Calculated properties

## Pb3Si2 (R-3m), constrained to the Sn3Si2 lattice
HSE06 results
calculated band gap: 0.00 eV

## TaKO3 (Pm-3m)
HSE06+BSE results
RI at 589 nm (incl. excitons): 2.378
experimental value: refractive index 2.2425 (at 589 nm)

## PbMgSr2Te4 (P2/m)
r2SCAN results
mean Mg-site bond distance (CN = 6): 3.110 Å

## CoCu2Ru2 (Immm), constrained to the Ru2Rh2Co lattice
LDA results
calculated band gap: 0.00 eV

## BeZn2O3 (Imm2)
HSE06 results
calculated direct band gap: 3.575 eV

## WN2 (Fd-3m), +3.6% biaxial strain in the (001) plane
MS1 results
mean atomic volume: 26.3 Å^3/atom
experimental value: unstrained WN2 (R-3m): volume 13.18 Å³/atom (diffraction)

## Hf3S3Se2Te (P3m1), +2.25% biaxial strain in the (0001) plane
rVV10 results
electronic density of states near the Fermi level (within about 0.2 eV): 0.184 states/eV per atom
strain energy: 9.885 meV/atom
average of the two in-plane principal stresses (tension taken as positive): 2.769 GPa

## fluorite-type LuH2
PBEsol results
electronic density of states near the Fermi level (within about 0.2 eV): 0.192 states/eV per atom
average band velocity magnitude at EF: 7.205 10⁵ m/s
ħω_p (directional average): 5.129 eV
direction-averaged resistivity scaling figure of merit (ρ0λ): 13.75 10⁻¹⁶ Ω m²

## HfGe2 (Cmcm), (010) biaxial strain, ε = -1.5%
MACE-MPA-0 (machine-learned potential) results
remark: without LO-TO splitting
highest-frequency Γ mode without LO–TO splitting: 235 cm-1

## Ta2C (R-3m), on the lattice of Zr2C
LDA results
electronic density of states near the Fermi level (within about 0.2 eV): 0.614 states/eV per atom
average band velocity magnitude at EF: 2.803 10⁵ m/s

## Al3InP3As (Amm2)
DD-r²SCANH results
calculated band gap: 2.32 eV

## Al2CuAsS2 (I-4m2)
HSE06 results
remark: without LO-TO splitting
highest-frequency Γ mode without LO–TO splitting: 461 cm-1

## ZnNaSb (P6_3/mmc)
TASK results
calculated direct band gap: 1.536 eV

## AuGeBi (P3m1)
optB86b-vdW results
ΔEf: 0.04 eV/atom

## Lu6TeS12 (R-3)
PBEsol results
electronic density of states near the Fermi level (within about 0.4 eV): 0.275 states/eV per atom

## ZnAgCdPt (P4mm), constrained to the PtAuAgZn lattice
r2SCAN results
electronic density of states near the Fermi level (within about 0.2 eV): 0.285 states/eV per atom
ħω_p (directional average): 7.115 eV
bare in-plane plasma frequency ωp,ab: 6.928 eV
free-carrier plasma energy in the c direction: 7.474 eV
direction-averaged resistivity scaling figure of merit (ρ0λ): 10.71 10⁻¹⁶ Ω m²
in-plane ρλ product: 10.85 10⁻¹⁶ Ω m²

## GaInN2 (R3m), +2% biaxial strain parallel to (0001), zero out-of-plane strain
PET-OMAD-S (machine-learned potential) results
strain energy: 10.92 meV/atom
average of the two in-plane principal stresses (tension taken as positive): 6.261 GPa

## Ga2Rh3Y (P6/mmm)
HISS+SOC results
mean atomic volume: 16.7 Å^3/atom

## SrBaK2I6 (R3)
PET-MAD-S 1.6 (machine-learned potential) results
G_VRH: 4.33 GPa
Hill Young's modulus EH: 11.70 GPa
elastic stiffness coefficient c11: 18.12 GPa
elastic stiffness coefficient c12: 12.32 GPa
elastic stiffness coefficient c13: 9.66 GPa
elastic stiffness coefficient c33: 18.28 GPa

## Sn2AlGaCo4 (Pmmm)
BLYP results
remark: doubtful: it includes the strain energy of another functional's geometry
ΔEf: 0.14 eV/atom

## TaCs2FrO4 (I-42m)
HSE06 results
remark: without LO-TO splitting
highest-frequency Γ mode without LO–TO splitting: 842 cm-1

## rhombohedral NbKO3 (R3m), +1.5% strain applied along the [1-100] axis
r2SCAN results
mean atomic volume: 13.1 Å^3/atom
experimental value: unstrained NbKO3 (P4mm): volume 12.98 Å³/atom (diffraction)

## AlGa2Cu2 (P-3m1)
GAM results
mean atomic volume: 15.6 Å^3/atom

## CuAg2AsO4 (I-4)
r2SCAN results
ΔEf: -0.73 eV/atom